formula & symmetry & system & expt. & theory & a [Å] & b-axis lattice constant [Å] & c [Å] & density ρ [g/cm3] & nearest-neighbor distance averaged over all atoms [Å] & minimum first-shell distance around Ge [Å] \\
\hline
Ge$_{2}$N$_{2}$O & Cmc2$_{1}$, orthorhombic & ε_[001] = -1.2%, uniaxial & Ge2N2O (Cmc21): a = 9.312, b = 5.755, c = 5.105 Å (diffraction, on the paper's own axes) & PBE & 9.451 & 5.843 & 5.117 & 4.449 & 1.802 & 1.781 \\